Simulation summary

crystal, symmetry, system, method, remark, result, experimental value
YSr2SbO6, P21/c, -, r2SCAN meta-GGA, -, theoretical least direct gap with spin-orbit coupling 4.83 eV, -
Ba3P2O8, R-3m, O interstitial (O_{i}), r2SCAN with HSE06 band edges, -, transition level above valence band (+2/+1) 0.32 eV; transition level below conduction band (+2/+1) 6.68 eV; transition level above valence band (+1/0) 1.11 eV; transition level below conduction band (+1/0) 5.89 eV; transition level above valence band (0/-1) 3.24 eV; transition level below conduction band (0/-1) 3.76 eV, -
C18H20Cu2I2N2O4S2(01-2) surface, P-1, "H-terminated, with H, O, C, H, H, HI, CH, H, C2OH and CNS beneath", r2SCAN+rVV10, -, surface energy 0.13 J/m², -
baddeleyite TiO2, -, "C substituting for O (C_{O}), 4e site (0.05, 0.74, 0.54)", r2SCAN with HSE06 band edges, -, transition level above valence band (+4/+3) 2.37 eV; transition level below conduction band (+4/+3) 1.47 eV, -
PtZnSr3O6, R-3c, "missing Sr atom (v_{Sr}), at the defect's most favorable μ limit", r2SCAN with HSE06 band edges, further charges may be stable, formation energy with Fermi level at valence band top (charge -1) 3.65 eV; formation energy with Fermi level at valence band top (charge -2) 4.67 eV, -
Mg3Cs4H10, Cmce, "missing Mg atom (v_{Mg}), 8f (0, 0.12, 0.84)", r2SCAN with HSE06 band edges, -, transition level above valence band (+2/0) 1.94 eV; transition level below conduction band (+2/0) 2.33 eV; transition level above valence band (0/-2) 3.01 eV; transition level below conduction band (0/-2) 1.26 eV, -
SbOF3, P-1, -, r2SCAN+rVV10, -, energy of formation -2.15 eV per atom, -
SnZrTe(100) surface, P4/nmm, "terminated by a half layer of SnZrTe, with SnZrTe beneath", r2SCAN meta-GGA, -, surface energy 0.91 J/m², -
Ca10V3O24P3F2(0001) surface, P-6, "terminated by a half layer of Ca, with 3 O beneath, from the bulk band edges", r2SCAN meta-GGA, -, ionization potential 6.27 eV, -
Mo2ScCsO8, P-3m1, "missing O atom (v_{O}), 6i site, fractional coordinates 0.17, 0.83, 0.35, growth regime where this defect forms most readily", r2SCAN with HSE06 band edges, further charges may be stable, formation energy with Fermi level in mid gap 0.62 eV, -
Ni12P5, I4/m, -, r2SCAN meta-GGA, -, volume 10.8 Å³ per atom, volume = 11.15 Å³/atom (diffraction)
Mg3CdTe4, P-43m, Cd on Te's site, DD-RSH-CAM, further charges may be stable, zero phonon line (hole capture at charge +1) 1.93 eV; relaxation energy (hole capture at charge +1) 0.75 eV; emission peak if radiative (hole capture at charge +1) 1.18 eV; emission width at 300 K (hole capture at charge +1) 0.47 eV, -
chalcopyrite AlAgTe2, -, "Te-on-Al antisite defect (Te_{Al}), at the defect's most favorable μ limit", r2SCAN+rVV10 with HSE06 band edges, -, formation energy with Fermi level at valence band top (charge +2) 1.46 eV; formation energy with Fermi level at valence band top (charge +1) 1.02 eV; formation energy with Fermi level at valence band top (charge 0) 1.55 eV; formation energy with Fermi level at valence band top (charge -1) 2.53 eV; formation energy with Fermi level at valence band top (charge -2) 4.28 eV; formation energy with Fermi level at valence band top (charge -3) 6.10 eV, -
PdBa2O3(001) surface, Immm, "O-terminated, with Ba beneath", r2SCAN meta-GGA, -, outer atoms move out from slab middle (O) -0.02 Å, -
beta-HgS, F-43m, La on Hg's site, r2SCAN+rVV10 with HSE06 band edges, -, transition level above valence band (+1/0) 0.39 eV; transition level below conduction band (+1/0) 0.00 eV, -
Re3TlSe4Cl2, P-1, "missing Re atom (v_{Re}), atomic position 2i: 0.28, 0.42, 0.02", r2SCAN+rVV10 with HSE06 band edges, -, zero phonon line (hole capture at charge -2) 1.59 eV; relaxation energy (hole capture at charge -2) 0.29 eV; mean phonon energy (hole capture at charge -2) 17 meV; lower bound on the Huang Rhys factor (hole capture at charge -2) 16.5; classical barrier to nonradiative capture (hole capture at charge -2) 1.48 eV; emission peak if radiative (hole capture at charge -2) 1.30 eV, -